At the HSE06 level, the (100) surface of Ti3InN [C2/m] (8.9 Å film) shows a calculated band-gap energy of 0.00 eV.
According to HSE06, a neutral S-on-Te antisite (site 1 of 2) in Li2In2STe3 [C2] (32-atom cell) has a calculated max. energy gap near EF of 2.237 eV and a calculated ε(lowest unoccupied) − ε(highest occupied) of 2.237 eV.
According to r2SCAN+SOC, intermetallic Ta₃W₂Mo [Cmmm, orthorhombic] has a heat of formation of -0.13 eV/atom.
According to HSE06, the Cs₂CdGeTe₄(100) surface [I-42m, tetragonal] (13.5 Å thick film) has a calculated band-gap energy of 1.89 eV.
At the M06-HF level, Ag₃TeS₃F [R3m, rhombohedral] shows a calculated band-gap energy of 7.58 eV.
According to LDA, the (001) face of molybdenum indium oxide (MoInO₄) [P2₁/c, monoclinic] (7.3 Å thick film) (remark: doubtful: it includes the strain energy of another functional's geometry) has a specific surface energy of 0.67 J m⁻².
At the vdW-DF3-opt2 level, intermetallic Ca₂LaAl₉ [R-3m, rhombohedral] shows a N(E) within ~0.4 eV of EF of 0.442 states/eV per atom.
According to r2SCAN, an oxygen-for-nitrogen substitution (O_N) (next to 3 Sc and 3 Zr) in scandium zirconium nitride (Sc₃Zr₅N₈) [R-3m, rhombohedral] (sublattice concentration 1/16) has a unit cell dimension a of 6.433 Å, a unit cell dimension c of 15.78 Å, a ⟨d⟩ from the doped site to its 6 NNs of 2.322 Å and a per-atom volume change ΔV/V0 of -0.084 %.
According to HSE06, Pb substituting for Cr (site 2 of 2) in Cr4GeSe8 [R-3m] (1 in 8) has a net magnetic moment of the simulation cell (spin only) of 17.89 Bohr magnetons and a max. atomic spin moment ms of 3.255 Bohr magnetons.
At the r2SCAN level, a gold-for-palladium substitution (Au_Pd) (next to 4 Pd and 8 Pt) in intermetallic IrPt₄Pd₃ [C2/m, monoclinic] (sublattice concentration 1/12) shows a unit cell dimension a of 5.527 Å, a b of 5.522 Å, a unit cell dimension c of 8.358 Å, a ⟨d⟩ from the doped site to its 12 NNs of 2.806 Å and a per-atom volume change ΔV/V0 of 0.533 %.
According to MACE-MPA-0 (machine-learned potential), strontium gold phosphide (SrAuP) [Pmmm, orthorhombic] has a G_VRH of 26.11 GPa, an E_VRH of 68.24 GPa and a VRH Poisson's ratio of 0.307.
At the r2SCAN level, Ti₈CN₄ [P-4m2, tetragonal] shows a unit cell dimension a of 4.199 Å and a unit cell dimension c of 8.617 Å.
At the r2SCAN level, the (11-20) surface of Hf4AlC2Se [P-6m2] (6.6 Å film) shows a specific surface energy of 2.21 J m⁻².
At the r2SCAN+D3(BJ) level, NaCNS [Pnma, orthorhombic] shows an atomic volume of 18.1 Å³/atom. Experimentally, it has a volume of 19.36 Å³/atom (diffraction).
According to r2SCAN, HfTi3O8 [Cm] has a calculated max. energy gap near EF of 2.684 eV and a calculated ε(lowest unoccupied) − ε(highest occupied) of 2.684 eV.
According to AM05, Cd substituting for W in W [Im-3m] (1 in 32) (remark: doubtful: it includes the strain energy of another functional's geometry) has a substitution energy E_sub of 2.19 eV.